{"compound": "monoclinic Ca3Sn2N2", "space_group": "#11", "method": "DFT-r2SCAN", "average volume per atom [Å³/atom]": 21.5}
{"compound": "monoclinic Pb5GeBr12", "space_group": "#12", "method": "r2SCAN+rVV10", "average volume per atom [Å³/atom]": 34.1}
{"compound": "orthorhombic EuNpO3", "space_group": "#62", "method": "r2SCAN+U", "average volume per atom [Å³/atom]": 15.7}
{"compound": "orthorhombic K2Ge3As3", "space_group": "#58", "lab value": "volume = 27.01 Å³/atom (100 K, diffraction)", "method": "r2SCAN+rVV10", "average volume per atom [Å³/atom]": 27.0}
{"compound": "orthorhombic Na2BiAcF8", "space_group": "#47", "method": "DFT-r2SCAN", "average volume per atom [Å³/atom]": 15.2}
{"compound": "hexagonal Zr3Nb2Sn3", "space_group": "#193", "method": "DFT-r2SCAN", "average volume per atom [Å³/atom]": 21.4}
{"compound": "monoclinic RbK3In2Cl6", "space_group": "#12", "method": "r2SCAN+rVV10", "average volume per atom [Å³/atom]": 31.6}
{"compound": "triclinic C11H12F6", "space_group": "#2", "method": "r2SCAN+rVV10", "average volume per atom [Å³/atom]": 8.9}